Within PET-OMat-S (machine-learned potential), YTiRu2 in P4/mmm is found to have an incompressibility of 145 GPa. Within HSE, Pt2Al in Cmc21 is found to have an incompressibility of 202 GPa. Ag₂HgGeTe₄ in #121 was studied in MACE-MPA-0 (machine-learned potential), where its incompressibility equals 34 GPa. CsMgSbBr6 in P312 (at 6 GPa) was studied in HISS, where its calculated bandgap equals 3.36 eV. Within HISS, KNa₂Au₃SbP in #160 is found to have an average volume per atom of 25.5 Å³/atom. Within rVV10, BiInSe3 in R3m (at 3 GPa) is found to have an average volume per atom of 26.4 Å³/atom. ordered ZrAl₀.₅In₀.₅ in #139 (same cell size and shape as Zr₂ZnIn) was studied in DFT-LDA, where its density of states N(E) averaged over approximately E_F ± 0.2 eV equals 0.668 states/eV per atom and its mean carrier speed at the Fermi energy equals 4.459 10⁵ m/s. Within SevenNet-0+D3(BJ) (machine-learned potential), O1-nickel(IV) oxide in #164 (-0.8% uniaxial strain parallel to [11̄00]) is found to have a strain energy of 0.360 meV per atom and a tension-positive uniaxial stress of -1.717 GPa. RbAlAsH in #156 was studied in PET-OMat-S (machine-learned potential), where its isotropic shear modulus μ (Hill approximation) equals 20.01 GPa, its Young's modulus E in the Hill approximation equals 49.61 GPa, its elastic constant C11 equals 77.16 GPa, its elastic constant C12 equals 21.56 GPa, its elastic constant C13 equals 16.00 GPa and its elastic constant C33 equals 40.21 GPa. Cs₂LaBiSe₄ in #10 was studied in vdW-DF-cx, where its conduction-band effective mass equals 0.33 m_0. NiIn₂ in #225 was studied in HISS, where its calculated bandgap equals 0.00 eV. Within PBEsol+DMFT, Hf₂RhPt₃ in #99 is found to have a maximum dynamically screened moment of a d shell in the paramagnetic state of 0.120 μB, a maximum instantaneous local moment of a d shell of 1.197 μB and a ratio of the quasiparticle effective mass to the band mass of 1.049. Within PET-OMat-S (machine-learned potential), Sc₂Sn in #194 is found to have an average volume per atom of 22.8 Å³/atom. Within PBEsol+DMFT, HfRu4Zn2Ge in P4/mmm is found to have a maximum dynamically screened moment of a d shell in the paramagnetic state of 0.170 μB, a maximum instantaneous local moment of a d shell of 1.444 μB and a ratio of the quasiparticle effective mass to the band mass of 1.228. Within r²SCAN, Ba₂ZnSn in #225 is found to have an average volume per atom of 36.7 Å³/atom. BaNi2Sn2O7 in I4/mmm was studied in rigid-ion Morse (force field) (remark: not the ground state), where its isotropic shear modulus μ (Hill approximation) equals 90.21 GPa, its Young's modulus E in the Hill approximation equals 227.6 GPa, its elastic constant C11 equals 302.8 GPa, its elastic constant C12 equals 128.9 GPa, its elastic constant C13 equals 92.52 GPa and its elastic constant C33 equals 223.8 GPa. Within HSE, Ca₃S₂Te in #164 ((0001) in-plane biaxial strain of -0.75%) is found to have a calculated minimum vertical band gap of 2.915 eV. Zn₂Hg₂SeS₃ in #1 was studied in r²SCAN, where its hole effective mass (harmonic mean over directions) equals 0.434 m_0. Hf₃S₂Se₂Te₂ in #156 was studied in rev-vdW-DF2 (remark: doubtful: it includes the strain energy of another functional's geometry), where its formation energy per atom equals -1.28 eV/atom. Within HSE, Ta₂O₅ (ditantalum pentoxide) in #65 (pressurized to 9 GPa) is found to have an average volume per atom of 13.3 Å³/atom. Experimentally, Ta2O5 (Pmmm) at ambient pressure has a volume of 12.73 Å³/atom (diffraction). Within MGGAC, Mg₂GeO₄ (magnesium orthogermanate) in #74 (remark: doubtful) is found to have a hole effective mass (harmonic mean over directions) of 3.258 m_0. Na₂CdI₄ in #65 was studied in HSE, where its calculated bandgap equals 3.42 eV. ordered Ge₀.₁₂₅Si₀.₈₇₅ in #156 was studied in PET-OMAD-S (machine-learned potential), where its average volume per atom equals 20.3 Å³/atom. zinc-blende ZnSe in #216 (+3% uniaxial strain parallel to [111]) was studied in PET-MAD-S 1.6 (machine-learned potential), where its average volume per atom equals 23.1 Å³/atom. Experiment gives unstrained ZnSe (F-43m) a volume of 22.55 Å³/atom (diffraction).